[DFT (LDA)] In4GaAlN6 (space group P3m1): a-axis lattice constant = 3.373 angstrom, c lattice constant = 16.58 angstrom
[rev-vdW-DF2] InGa3Se3S (space group P3m1), neutral Se-on-S antisite, 32-atom cell, from the pure elements (remark: doubtful: it includes the strain energy of another functional's geometry): ΔEf = 0.26 eV
[WC] fct CoPt(110) surface, slab thickness = 9.5 Å: magnetization M = 1.20 μB/atom
[PET-MAD-S 1.6+D3(BJ) (machine-learned potential)] zinc-blende copper monobromide: mean atomic volume = 22.1 Å³/atom; vs experiment: volume 23.03 Å³/atom (diffraction)
[DFT-HSE06] Hf3SeS5 (space group P31m): calculated electronic band gap = 1.53 eV; vs experiment: Hf3SeS5 (alloy, P-3m1): band gap 1.73 eV (300 K, optical absorption edge)
[DFT-r2SCAN] ordered Si0.5Ge0.25Sn0.25(11-20) surface (space group R3m), H-terminated 8.3 Å slab: electron affinity χ = 3.27 eV
[DFT (LDA)] hafnium(IV) sulfide (HfS2) (space group P63/mmc), sheet, 2-layer stack: cleavage energy Ecl = 0.19 J/m2
[PBE+D3(BJ)] Ti3F6Br4Cl2 (space group C2/m) (remark: doubtful): static dielectric constant = 18.1